Relaxed structures from a DFT study of interstitial Co in Sb2Te3 (R-3m)

They can include metastable forms and reference structures, such as a clean host or a free molecule. Learned potentials proposed many of the starting structures, and made any amorphous part.

A periodic cell (CoSb20Te30, charge +1, net moment 2 μB), relaxed in DD-RSH-CAM:
51
Lattice="10.7161 -3.7122 0 -4.2864 2.4748 -10.3073 0 14.8487 0" pbc="T T T"
Te 0.004 9.925 -10.288
Te 2.14 13.632 -10.297
Sb 6.43 8.688 -8.417
Sb 0.018 12.436 -8.362
Sb 4.26 12.385 -8.356
Sb -2.106 16.112 -8.371
Sb 2.157 1.246 -8.337
Sb 6.439 1.203 -8.342
Sb 4.313 4.925 -8.313
Sb 0.02 4.975 -8.346
Sb -2.158 8.635 -8.319
Sb 2.122 8.725 -8.345
Te -2.164 11.171 -6.657
Te 6.423 11.167 -6.663
Te 4.274 0.016 -6.648
Te -2.148 3.726 -6.649
Te 6.409 3.704 -6.625
Te 2.143 3.752 -6.638
Te -0.019 7.468 -6.638
Te 4.287 7.458 -6.636
Te 2.106 11.185 -6.637
Te -0.011 14.893 -6.642
Co 6.434 8.673 -5.115
Te 6.459 -1.188 -3.687
Te 0.002 2.468 -3.682
Te 4.294 2.497 -3.666
Te 8.589 2.488 -3.682
Te 2.16 6.177 -3.686
Te 6.436 6.162 -3.686
Te 0.037 9.887 -3.692
Te 4.292 9.912 -3.686
Te 8.59 9.925 -3.695
Te 2.166 13.612 -3.685
Sb 8.548 -2.4 -1.971
Sb 2.126 1.256 -1.972
Sb 6.422 1.313 -1.973
Sb -0.009 4.968 -2.01
Sb 8.601 4.974 -1.974
Sb 2.113 8.631 -1.965
Sb 6.422 8.678 -1.986
Sb 0.02 12.353 -1.988
Sb 4.313 12.453 -2.008
Sb 4.245 4.954 -1.936
Te -0.007 0.006 -0.014
Te 4.293 0.025 -0.011
Te 8.578 0.02 -0.006
Te 2.141 3.724 -0.009
Te 6.44 3.746 -0.002
Te 0.003 7.437 -0.041
Te 8.57 7.443 -0.016
Te 2.141 11.152 -0.04

A periodic cell (CoSb20Te30, charge +1, net moment 2 μB), relaxed in DD-RSH-CAM:
51
Lattice="10.7161 -3.7122 0 -4.2864 2.4748 -10.3073 0 14.8487 0" pbc="T T T"
Te -0.013 9.915 -10.282
Te 2.152 13.647 -10.283
Sb 6.443 8.686 -8.524
Sb 2.1 8.731 -8.366
Sb 4.254 12.396 -8.371
Sb 0.048 12.459 -8.374
Sb -2.084 16.123 -8.382
Sb 6.433 1.185 -8.342
Sb 2.157 1.261 -8.319
Sb 4.299 4.899 -8.339
Sb 0.027 4.978 -8.34
Sb -2.173 8.592 -8.328
Te 4.263 0.018 -6.653
Te -2.141 3.728 -6.652
Te 6.399 3.682 -6.651
Te -0.023 7.465 -6.656
Te 4.299 7.462 -6.681
Te 6.423 11.139 -6.708
Te -2.185 11.183 -6.708
Te 2.096 11.191 -6.662
Te -0.007 14.893 -6.656
Te 2.145 3.74 -6.644
Co 6.434 8.674 -5.144
Te 6.467 -1.166 -3.665
Te 0 2.476 -3.68
Te 4.288 2.497 -3.666
Te 8.598 2.489 -3.677
Te 2.157 6.177 -3.673
Te 0.047 9.882 -3.669
Te 2.169 13.613 -3.669
Te 6.437 6.206 -3.633
Te 4.327 9.895 -3.632
Te 8.563 9.91 -3.648
Sb 8.562 -2.376 -1.953
Sb 2.119 1.251 -1.983
Sb 6.426 1.329 -1.976
Sb -0.01 4.958 -2.024
Sb 8.607 4.963 -1.96
Sb 2.088 8.61 -1.955
Sb 0.043 12.346 -1.966
Sb 4.324 12.491 -1.999
Sb 4.224 4.944 -1.927
Sb 6.413 8.68 -1.835
Te -0.008 7.422 -0.053
Te 4.289 0.028 -0.014
Te 8.577 0.022 -0.007
Te 2.144 3.721 -0.006
Te 6.439 3.749 -0.001
Te 8.571 7.444 -0.015
Te 2.156 11.162 -0.047
Te -0.005 14.85 -0.016

A periodic cell (CoSb20Te30, net moment 1 μB), relaxed in DD-RSH-CAM:
51
Lattice="10.7161 -3.7122 0 -4.2864 2.4748 -10.3073 0 14.8487 0" pbc="T T T"
Te 2.155 6.222 -10.305
Te 0.009 9.919 -10.288
Te 2.138 13.631 -10.3
Sb 6.435 8.686 -8.416
Sb 0.018 12.432 -8.365
Sb 4.267 12.388 -8.375
Sb -2.116 16.111 -8.367
Sb 6.437 1.208 -8.346
Sb 2.152 1.251 -8.342
Sb 4.314 4.927 -8.32
Sb 0.024 4.969 -8.347
Sb -2.146 8.64 -8.322
Sb 2.13 8.722 -8.342
Te 4.262 0.018 -6.669
Te -2.151 3.731 -6.658
Te -0.014 7.461 -6.651
Te -2.165 11.174 -6.658
Te 2.104 11.193 -6.655
Te 6.415 11.156 -6.667
Te -0.015 14.887 -6.658
Te 2.142 3.75 -6.647
Te 6.407 3.696 -6.64
Te 4.29 7.456 -6.639
Co 6.433 8.666 -5.102
Te 6.46 -1.183 -3.674
Te 0.004 2.467 -3.674
Te 4.296 2.496 -3.657
Te 8.597 2.49 -3.662
Te 2.164 6.183 -3.672
Te 6.446 6.161 -3.683
Te 0.039 9.881 -3.675
Te 4.285 9.918 -3.69
Te 8.591 9.931 -3.693
Te 2.16 13.618 -3.672
Sb 8.546 -2.404 -1.964
Sb 2.124 1.261 -1.973
Sb 6.421 1.307 -1.969
Sb -0.004 4.965 -2.007
Sb 8.597 4.97 -1.953
Sb 2.116 8.635 -1.961
Sb 6.417 8.68 -1.996
Sb 0.015 12.357 -1.987
Sb 4.302 12.451 -2.005
Sb 4.255 4.958 -1.937
Te -0.008 0.003 -0.017
Te 4.285 0.026 -0.013
Te 8.577 0.022 -0.006
Te 2.147 3.723 -0.005
Te 0.006 7.432 -0.037
Te 8.569 7.446 -0.017
Te 2.138 11.159 -0.038

A periodic cell (CoSb20Te30, net moment 3 μB), relaxed in DD-RSH-CAM:
51
Lattice="10.7161 -3.7122 0 -4.2864 2.4748 -10.3073 0 14.8487 0" pbc="T T T"
Te 2.149 6.23 -10.302
Te -0.016 9.905 -10.279
Te 2.149 13.661 -10.272
Sb 6.465 8.674 -8.53
Sb 4.293 4.896 -8.354
Sb 2.104 8.723 -8.352
Sb 4.266 12.397 -8.38
Sb 0.046 12.452 -8.369
Sb -2.091 16.12 -8.367
Sb 6.43 1.194 -8.342
Sb 2.161 1.274 -8.3
Sb 0.028 4.977 -8.348
Sb -2.168 8.604 -8.327
Te 4.259 0.02 -6.656
Te -2.146 3.742 -6.65
Te 6.394 3.675 -6.664
Te -0.031 7.46 -6.663
Te 4.31 7.458 -6.694
Te 6.418 11.126 -6.72
Te -2.189 11.178 -6.699
Te 2.098 11.204 -6.667
Te -0.007 14.889 -6.652
Te 2.14 3.761 -6.635
Co 6.432 8.676 -5.153
Te 6.47 -1.161 -3.653
Te 0.006 2.456 -3.693
Te 4.293 2.484 -3.668
Te 8.6 2.487 -3.674
Te 2.157 6.182 -3.678
Te 0.044 9.871 -3.665
Te 2.175 13.617 -3.662
Te 6.441 6.224 -3.617
Te 4.328 9.901 -3.638
Te 8.548 9.911 -3.631
Sb 2.118 1.25 -1.981
Sb 6.429 1.317 -1.974
Sb -0.013 4.951 -2.04
Sb 8.595 4.962 -1.954
Sb 2.093 8.619 -1.962
Sb 0.039 12.353 -1.974
Sb 4.317 12.473 -2.002
Sb 8.57 -2.379 -1.948
Sb 4.236 4.951 -1.944
Sb 6.396 8.689 -1.813
Te -0.004 7.407 -0.065
Te 4.283 0.032 -0.016
Te 8.577 0.022 -0.007
Te 2.149 3.718 -0.003
Te 8.571 7.444 -0.014
Te 2.159 11.172 -0.048
Te -0.002 14.843 -0.022

A periodic cell (CoSb20Te30, charge -1), relaxed in DD-RSH-CAM:
51
Lattice="10.7161 -3.7122 0 -4.2864 2.4748 -10.3073 0 14.8487 0" pbc="T T T"
Te -4.282 2.514 -10.295
Te 0.018 2.504 -10.288
Te 4.265 2.477 -10.28
Te 2.132 6.199 -10.278
Te 0.006 9.886 -10.289
Sb 6.291 8.513 -8.471
Sb 0.226 12.234 -8.467
Sb 4.374 12.384 -8.354
Sb 2.138 1.219 -8.34
Sb 6.416 1.281 -8.304
Sb 4.252 4.917 -8.298
Sb 0.017 4.989 -8.333
Sb 2.143 8.622 -8.3
Sb -2.133 8.704 -8.324
Sb -2.113 16.254 -8.277
Co -2.089 13.45 -7.777
Te 4.269 0.02 -6.643
Te 2.092 3.696 -6.638
Te 6.392 3.745 -6.63
Te -2.176 3.846 -6.576
Te 4.217 7.422 -6.606
Te -0.023 7.452 -6.62
Te -2.229 11.072 -6.552
Te 2.177 11.14 -6.618
Te 6.472 11.108 -6.645
Te -0.067 14.893 -6.588
Te 0.046 2.446 -3.66
Te 4.314 2.477 -3.661
Te 8.604 2.484 -3.655
Te 2.159 6.131 -3.673
Te 6.443 6.149 -3.662
Te 4.266 9.939 -3.661
Te 8.566 9.915 -3.67
Te 6.482 -1.202 -3.649
Te 0.008 9.913 -3.64
Te 2.167 13.619 -3.631
Sb 6.423 8.664 -2.05
Sb 8.586 -2.461 -1.963
Sb 2.143 1.248 -1.96
Sb 6.44 1.24 -1.96
Sb 0.021 4.921 -1.994
Sb 4.26 4.897 -1.957
Sb 8.553 4.947 -1.991
Sb 2.115 8.68 -1.989
Sb 4.274 12.41 -1.96
Sb -0.019 12.398 -1.937
Te 2.139 11.179 -0.108
Te 10.701 3.646 -0.002
Te 2.141 3.72 -0.007
Te 8.545 7.455 -0.002
Te 6.479 11.129 -0.003

A periodic cell (CoSb20Te30, charge -1, net moment 2 μB), relaxed in DD-RSH-CAM:
51
Lattice="10.7161 -3.7122 0 -4.2864 2.4748 -10.3073 0 14.8487 0" pbc="T T T"
Te 6.43 -1.202 -10.299
Te -2.15 6.192 -10.305
Te 6.402 6.207 -10.281
Te 4.266 9.889 -10.291
Te 2.17 13.544 -10.29
Te -2.135 13.61 -10.255
Sb 6.361 1.313 -8.358
Sb -2.141 1.571 -8.396
Sb 4.254 4.908 -8.358
Sb 0.034 5.005 -8.361
Sb -2.162 8.636 -8.406
Sb 0.26 12.098 -8.414
Sb 4.348 12.376 -8.405
Sb 2.119 1.185 -8.27
Sb 2.181 8.605 -8.283
Sb 6.322 8.588 -8.343
Co -1.692 13.623 -7.32
Te 2.141 3.722 -6.674
Te -0.032 7.43 -6.652
Te 4.262 -0.015 -6.642
Te 6.383 3.767 -6.641
Te -2.222 3.883 -6.646
Te 4.208 7.404 -6.586
Te 2.22 11.109 -6.598
Te 6.492 11.092 -6.61
Te -2.24 11.037 -6.545
Te -0.01 15.41 -6.328
Te 4.312 2.282 -3.825
Te 6.429 6.129 -3.754
Te 6.452 -1.316 -3.671
Te 8.567 2.457 -3.654
Te 2.088 6.188 -3.662
Te 8.638 9.815 -3.725
Te 0.005 9.878 -3.658
Te 4.268 9.9 -3.666
Te 0.02 2.596 -3.615
Te 2.165 13.559 -3.616
Sb 2.186 1.253 -2.055
Sb 6.372 1.262 -2.055
Sb 6.412 8.665 -2.07
Sb 8.538 -2.452 -2.047
Sb 4.226 5.004 -2.039
Sb 8.518 4.961 -2.039
Sb 2.106 8.632 -1.964
Sb -0.052 4.933 -1.859
Sb 4.244 12.331 -1.898
Sb 0.002 12.363 -1.923
Te 4.308 7.264 -0.155
Te 4.292 0.015 -0.009
Te 8.509 -0.005 0
Te 6.397 3.696 -0.025

A periodic cell (CoSb20Te30, charge +3), relaxed in DD-RSH-CAM:
51
Lattice="10.7161 -3.7122 0 -4.2864 2.4748 -10.3073 0 14.8487 0" pbc="T T T"
Te -4.275 2.488 -10.293
Te 4.292 2.539 -10.262
Te -0.04 9.875 -10.29
Te 4.289 9.88 -10.298
Te -2.112 13.576 -10.299
Te 2.113 13.613 -10.257
Sb 2.248 1.342 -8.433
Sb -2.156 8.503 -8.402
Sb 4.168 12.456 -8.436
Sb -2.143 16.115 -8.373
Sb 6.425 1.204 -8.294
Sb 0.011 4.927 -8.32
Sb 4.302 4.982 -8.255
Sb 2.119 8.648 -8.313
Sb 6.415 8.685 -8.331
Sb 0.01 12.389 -8.248
Te 4.251 0.025 -6.639
Te -2.149 3.719 -6.635
Te 2.132 3.737 -6.605
Te 6.419 3.719 -6.606
Te -0.034 7.408 -6.639
Te 4.27 7.472 -6.604
Te -2.164 10.993 -6.608
Te 2.142 11.145 -6.625
Te 6.419 11.193 -6.614
Te 0 14.93 -6.589
Co -2.151 13.513 -5.981
Te 6.474 -1.266 -3.735
Te 0.02 2.44 -3.736
Te 4.308 2.453 -3.73
Te 8.586 2.484 -3.72
Te 2.164 6.177 -3.724
Te 6.433 6.18 -3.675
Te 0.003 9.9 -3.687
Te 4.302 9.87 -3.719
Te 2.159 13.578 -3.729
Te 8.569 9.909 -3.443
Sb 2.165 1.237 -2.052
Sb 0.041 5.018 -2.074
Sb 4.281 12.406 -2.091
Sb 8.603 -2.352 -1.96
Sb 6.441 1.276 -2.042
Sb 4.313 4.952 -1.973
Sb 8.583 4.967 -1.969
Sb 2.15 8.673 -2.012
Sb 6.337 8.614 -1.947
Sb 0.081 12.328 -1.908
Te 4.291 -0.013 -0.02
Te 2.124 3.667 -0.014
Te 6.424 3.705 -0.015
Te 10.7 3.684 -0.025

A periodic cell (CoSb20Te30, charge +3, net moment 2 μB), relaxed in DD-RSH-CAM:
51
Lattice="10.7161 -3.7122 0 -4.2864 2.4748 -10.3073 0 14.8487 0" pbc="T T T"
Te -4.261 2.488 -10.287
Te 4.312 2.593 -10.261
Te -0.042 9.846 -10.284
Te -2.08 13.578 -10.304
Te 2.11 13.616 -10.263
Sb 2.279 1.382 -8.483
Sb -2.175 8.434 -8.482
Sb 4.147 12.471 -8.494
Sb 6.396 8.642 -8.405
Sb -2.139 16.129 -8.4
Sb 6.425 1.204 -8.255
Sb 0.02 4.922 -8.319
Sb 2.111 8.632 -8.289
Sb 0.035 12.31 -8.298
Sb 4.303 5.019 -8.223
Te 4.242 0.036 -6.657
Te -2.189 11.047 -6.667
Te 6.388 11.142 -6.68
Te 0.049 14.869 -6.657
Te -2.155 3.707 -6.623
Te 2.147 3.748 -6.609
Te 6.418 3.723 -6.595
Te -0.048 7.402 -6.648
Te 4.28 7.492 -6.588
Te 2.147 11.139 -6.636
Co -2.149 13.59 -5.828
Te 6.478 -1.222 -3.703
Te 0.011 2.463 -3.711
Te 4.308 2.456 -3.739
Te 8.586 2.472 -3.725
Te 2.192 6.187 -3.741
Te 6.428 6.161 -3.686
Te 0.02 9.889 -3.674
Te 4.294 9.881 -3.703
Te 2.16 13.562 -3.724
Te 8.573 9.941 -3.242
Sb 2.16 1.2 -2.1
Sb 0.067 5.026 -2.112
Sb 4.28 12.412 -2.087
Sb 6.429 1.29 -2.024
Sb 4.308 4.928 -1.984
Sb 8.577 4.951 -1.995
Sb 2.126 8.673 -2.009
Sb 8.584 -2.271 -1.899
Sb 6.284 8.577 -1.928
Sb 0.103 12.275 -1.822
Te 4.287 -0.002 -0.027
Te 2.127 3.657 -0.019
Te 6.424 3.715 -0.01
Te 10.701 3.692 -0.034
Te 8.565 7.41 -0.009
